Simulation summary

1. AgAlS2 [#156], iron-on-silver substitution (Fe_Ag), 1-in-9 replacement: DFT-HSE06 calculated widest gap near the Fermi level 1.298 eV, calculated gap between filled and empty levels 1.298 eV, net spin moment of the cell 3 μB, largest spin moment on one atom 2.796 μB; vs measured: undoped AgAlS2 (I-42d): band gap = 3.13 eV (single crystal, room-temperature gap)
2. cubic pyrochlore Ca2Nb2O7, strontium-on-calcium substitution (Sr_Ca), 1-in-8 replacement: DD-RSH-CAM calculated widest gap near the Fermi level 3.584 eV, calculated gap between filled and empty levels 3.584 eV; vs measured: undoped Ca2Nb2O7 (phase not stated): band gap = 4.3 eV (powder)
3. Ba2Cu2HfS5 [#12], neutral sulfur vacancy defect (Vac_S) (next to 2 Cu), calculated in a cell of 30 atoms: DFT-r2SCAN (remark: doubtful: the moment doesn't fit the electron count, so bands are partly filled on this k-mesh) calculated widest gap near the Fermi level 0.310 eV, calculated gap between filled and empty levels 0.000 eV
4. YInAlN3 [P21]: GW (G₀W₀@HSE06) calculated widest gap near the Fermi level 3.464 eV, calculated gap between filled and empty levels 3.464 eV
5. ordered Mg0.25Hg0.5Zn0.25S [#156], cadmium-on-mercury substitution (Cd_Hg) (site 2 of 2), doped with 5.56% cadmium: DFT-PBEsol calculated widest gap near the Fermi level 0.426 eV, calculated gap between filled and empty levels 0.426 eV
6. Sr3GeSe4 [#31]: DFT-PBEsol calculated widest gap near the Fermi level 1.808 eV, calculated gap between filled and empty levels 1.808 eV
7. SnSi3Ge4 [Fmm2], neutral Sn-on-Ge antisite (site 4 of 4), 32-atom cell: DFT (LDA) calculated widest gap near the Fermi level 0.428 eV, calculated gap between filled and empty levels 0.428 eV
8. RuAsSe [#4], bismuth-on-arsenic substitution (Bi_As) (site 1 of 2), 1-in-12 replacement: AK13 calculated widest gap near the Fermi level 0.924 eV, calculated gap between filled and empty levels 0.924 eV